DFT results

1. rock-salt KCl (space group Fm-3m), (110) surface, 20.3 Å film: HSE06 calculated band gap 5.56 eV; vs experiment: bulk KCl (Fm-3m): band gap 8.7 eV
2. LiBO2 (space group P21/c): HSE06@PBE calculated band gap 7.55 eV; vs experiment: optical gap 7.56 eV (vacuum-UV transmission cutoff)
3. S6TiZr, sheet: HSE06 calculated band gap 1.51 eV
4. chalcopyrite CuInS2 (space group I-42d), (110) surface, 7.8 Å film: SCAN calculated band gap 0.94 eV; vs experiment: bulk CuInS2 (chalcopyrite, I-42d): band gap 1.5 eV (298 K)
5. Sb2SnTe4 (space group R-3m, no. 166), sheet, 1 layer: rVV10 calculated band gap 0.64 eV
6. Cd3Mg2O6Zn (space group Cm, no. 8): HSE06@PBE calculated band gap 2.16 eV
7. PtSn2Zn (space group P-3m1, no. 164), (10-10)-oriented surface, 11.4 Å film: PBEsol calculated band gap 0.00 eV
8. GeSiC2 (space group R3m), (11-20) surface, 9.5 Å film: PBEsol calculated band gap 0.00 eV